DFT results

DFT-PBEsol run on Pb₂GeSe₃ (P3̄m1) (remark: without LO-TO splitting) finished: highest zone-center phonon frequency = 165 cm-1
PET-MAD-S 1.6 (machine-learned potential) run on Ta₆RhPt (P4/mmm) (remark: without LO-TO splitting) finished: highest zone-center phonon frequency = 193 cm-1
SevenNet-0 (machine-learned potential) run on NiPtGeSi (Pmn2₁) (remark: without LO-TO splitting) finished: highest zone-center phonon frequency = 373 cm-1
GFN1-xTB (tight binding) run on GeC, nanosheet, +0.8% uniaxial strain along a shortest lattice vector (remark: without LO-TO splitting) finished: highest zone-center phonon frequency = 796 cm-1
PET-OMat-S (machine-learned potential) run on Cd2AsCl (R-3m) (remark: without LO-TO splitting) finished: highest zone-center phonon frequency = 148 cm-1
DFT-PBEsol run on RbCaInP₂ (P4̄m2), +2.4% biaxial strain in the (001) plane (remark: without LO-TO splitting) finished: highest zone-center phonon frequency = 307 cm-1
optB88-vdW run on AlB2-type NbB₂ (P6/mmm), -1.2% biaxial strain in the (0001) plane (remark: without LO-TO splitting) finished: highest zone-center phonon frequency = 794 cm-1
CHGNet 0.3.0 (machine-learned potential) run on LaTi₂BiO₆ (R32) (remark: without LO-TO splitting) finished: highest zone-center phonon frequency = 531 cm-1
DFT (LDA) run on NiFeSb (F4̄3m) (remark: not the ground state; without LO-TO splitting) finished: highest zone-center phonon frequency = 245 cm-1
DFT-PBE run on FeSe, nanosheet, -0.8% biaxial strain in its plane (remark: doubtful; without LO-TO splitting) finished: highest zone-center phonon frequency = 334 cm-1
DFT-PBEsol run on LiNbO3 (Pm-3m) (remark: without LO-TO splitting) finished: highest zone-center phonon frequency = 556 cm-1; vs lab value: LiNbO3 (R-3): highest zone-centre phonon = 738 cm⁻¹ (powder, Raman scattering)
DFT-PBEsol run on Lu₂ZnS₄ (Fd3̄m) (remark: without LO-TO splitting) finished: highest zone-center phonon frequency = 352 cm-1
DFT-r2SCAN run on ThCo2 (Fd-3m) (remark: without LO-TO splitting) finished: highest zone-center phonon frequency = 245 cm-1
PBE+D3 run on rock-salt CaO, at 6 GPa (remark: doubtful; without LO-TO splitting) finished: highest zone-center phonon frequency = 295 cm-1; vs lab value: CaO (Fm-3m) at ambient pressure: highest zone-centre phonon = 311 cm⁻¹
optB88-vdW run on α-MoSi2 (I4/mmm) (remark: without LO-TO splitting) finished: highest zone-center phonon frequency = 413 cm-1; vs lab value: highest zone-centre phonon = 440 cm⁻¹ (Raman scattering)
MACE-MPA-0 (machine-learned potential) run on Sc₅SbSe₄Te₅ (Cm) (remark: without LO-TO splitting) finished: highest zone-center phonon frequency = 260 cm-1
DFT-PBE run on CdHg₂SeTe₂ (P3m1), +1.8% shear strain between [1-100] and [11-20] (remark: without LO-TO splitting) finished: highest zone-center phonon frequency = 148 cm-1
PBE+rVV10L run on ZrRu₃C (Pm3̄m), at 2 GPa (remark: without LO-TO splitting) finished: highest zone-center phonon frequency = 536 cm-1
PET-MAD-S 1.6+D3(BJ) (machine-learned potential) run on trigonal Te (P3121), +1.5% shear strain between [1-100] and [11-20] (remark: without LO-TO splitting) finished: highest zone-center phonon frequency = 136 cm-1; vs lab value: unstrained Te (P3221): highest zone-centre phonon = 141 cm⁻¹ (Raman at room temperature)
rVV10 run on NbW (Pm3̄m) (remark: without LO-TO splitting) finished: highest zone-center phonon frequency = 229 cm-1
PET-OMAD-S (machine-learned potential) run on Ge₂Bi₂STe₄ (Cm) (remark: without LO-TO splitting) finished: highest zone-center phonon frequency = 262 cm-1
DFT-PBE run on MoPdGe (P4/nmm) (remark: without LO-TO splitting) finished: highest zone-center phonon frequency = 212 cm-1
DFT-PBEsol run on HfSn3O8 (Pmmm) (remark: without LO-TO splitting) finished: highest zone-center phonon frequency = 761 cm-1
PET-OMat-S (machine-learned potential) run on NiCoB (Fmmm) (remark: without LO-TO splitting) finished: highest zone-center phonon frequency = 505 cm-1